Simulation summary

We ran PET-MAD-S 1.6 (machine-learned potential) on Ti2MoPtSi4 (#6) and found that its formation energy is -0.49 eV per atom.
When schuetteite (Hg3SO6) (#152) (under biaxial strain of +2.4% in the (0001) plane, other dimensions fixed) is calculated with HSE06@PBE, the theoretical smallest valence-to-conduction band gap at the same k-point is 1.969 eV.
When BaPbSn2Se6 (#123) is calculated with PW91 (remark: doubtful), the density of states within about 0.2 eV of the Fermi energy is 0.411 states/eV per atom.
We ran HSE06@PBE on willemite-II Si3N4 (I-43d) and found that its theoretical E_gap is 5.56 eV. When Si3N4 (amorphous) is measured, the band gap is 5.0 eV (stoichiometric).
When CsAlSeTe (#69) (ε_[010] = -1.5%, uniaxial) is calculated with PBE0@PBE, the theoretical E_gap is 3.55 eV.
When TiNiSi (F-43m) is calculated with DFT-PBEsol, the K0 is 170 GPa.
We ran PET-OMAD-S (machine-learned potential) on Pb2Sn2SeSTe2 (#6) and found that its atomic volume is 29.0 Å³ per atom.
We ran DFT-PBEsol on InAl5As6 (#25) and found that its hole effective mass mh* harmonically averaged over directions is 0.374 m_e.
We ran GFN1-xTB (tight binding) on AlB3N4 (#44) (at 4 GPa) and found that its atomic volume is 9.4 Å³ per atom.
When L12 TaRh3 (#221) is calculated with PW91, the density of states within about 0.2 eV of the Fermi energy is 0.567 states/eV per atom and the Fermi-surface average of vF is 5.077 10⁵ m/s.
When Al3N2P (#156) is calculated with SevenNet-l3i5 (machine-learned potential), the atomic volume is 13.3 Å³ per atom.
When VPtNi (#47) (ε_biax = -3% in the (001) plane) is calculated with DFT-r2SCAN, the theoretical E_gap is 0.00 eV.
We ran DFT-PBEsol on TaNbI8 (#89) (remark: doubtful) and found that its average nearest-neighbor distance ⟨dNN⟩ is 2.912 Å.
When RuFe2Pt (#123) (ε_biax = -0.5% in the (001) plane) is calculated with DFT-PBEsol, the lattice strain perpendicular to the (001) planes is 0.573 %.
We ran DFT-r2SCAN on Si2GeSn (Pm) (+3% biaxial strain in the (010) plane) and found that its wavenumber of the lowest-lying optical phonon at the Brillouin zone centre (negative if imaginary) is 53.37 1/cm.
We ran GFN1-xTB (tight binding) on Mo4S3Se4Te (#8) (ε_[010] = -1.6%, uniaxial) and found that its me* is 0.82 m_e.
We ran revPBE+D3(BJ) on CuPt-ordered InGaSb2 and found that its atomic volume is 32.1 Å³ per atom.
When SnCdO2 (#99) (at 4.5 GPa) is calculated with DFT-PBE, the theoretical smallest valence-to-conduction band gap at the same k-point is 1.010 eV.
When La2ScAlO6 (#123) is calculated with DFT-PBEsol (remark: doubtful), the hole effective mass mh* harmonically averaged over directions is 0.997 m_e.
When WMoS6 (#38) (ε_biax = +3% in the (001) plane) is calculated with GFN1-xTB (tight binding) (remark: doubtful: it relaxed to a cell whose proportions differ from the given one's by over 8%), the density of states within about 0.2 eV of the Fermi energy is 0.172 states/eV per atom, the ΔE vs. the undeformed cell is 19.84 meV per atom and the mean biaxial stress (tension positive) is 4.764 GPa.
When MgCdSn2O6 (#146) (under biaxial strain of +1.5% in the (10-10) plane, other dimensions fixed) is calculated with HSE06@PBE, the theoretical E_gap is 3.18 eV.
We ran PET-OMat-S (machine-learned potential) on B1 GeC (ε_biax = -3% in the (001) plane) and found that its ΔE vs. the undeformed cell is 22.24 meV per atom and its mean biaxial stress (tension positive) is -11.68 GPa.
We ran DFT-PBE on Cd3InPAs2 (P-6m2) and found that its formation energy is 0.04 eV per atom.
We ran DFT (LDA) on ZnTiO2Cl2 (#25) (remark: doubtful) and found that its me* is 1.03 m_e.
When Mg2SSe (R-3m) is calculated with DFT-PBE, the theoretical E_gap is 1.93 eV.
When CaPbTi2O6 (#99) (at 7.5 GPa) is calculated with DFT-PBE, the hole effective mass mh* harmonically averaged over directions is 0.861 m_e.
We ran WC on a 2D sheet of FePTe3 (εyy = +4%, other strain components zero, y in-plane and ⊥ shortest lattice vector) and found that its density of states within about 0.2 eV of the Fermi energy is 0.830 states/eV per atom, its ΔE vs. the undeformed cell is 11.49 meV per atom and its uniaxial stress as force per unit width (positive for tension) is 2.236 N/m.
When SrHfC4 (C2/m) is calculated with PET-OMat-S (machine-learned potential), the atomic volume is 13.9 Å³ per atom.
We ran PET-OMAD-S (machine-learned potential) on NaNbO3 (R3c) and found that its atomic volume is 12.0 Å³ per atom. In the lab, it shows a volume of 11.93 Å³/atom (84 K, diffraction).
When HfZr7N8 (#12) (ε_biax = -1.5% in the (001) plane) is calculated with DFT-PBEsol, the cell parameter a is 10.96 Å, the cell parameter along the b axis is 6.336 Å, the unit cell dimension c is 5.627 Å, the D_calc is 8.352 g/cm3, the average nearest-neighbor distance ⟨dNN⟩ is 2.246 Å and the minimum first-shell coordination distance d_min of Zr is 2.258 Å.
We ran PET-MAD-S 1.6 (machine-learned potential) on GaAlSb2 (#8) (Cm site ordering, fraction of unlike pairs = 56%) and found that its formation energy is -0.25 eV per atom.
When L12 Ni3Fe (Pm-3m) is calculated with LAK, the density of states within about 0.2 eV of the Fermi energy is 0.513 states/eV per atom, the spin polarisation near the Fermi level is -52.74 % and the highest spin magnetic moment among all atomic sites is 3.325 μ_B. Measurements on it find an ordered moment of 2.97 μB (for Fe, neutron diffraction).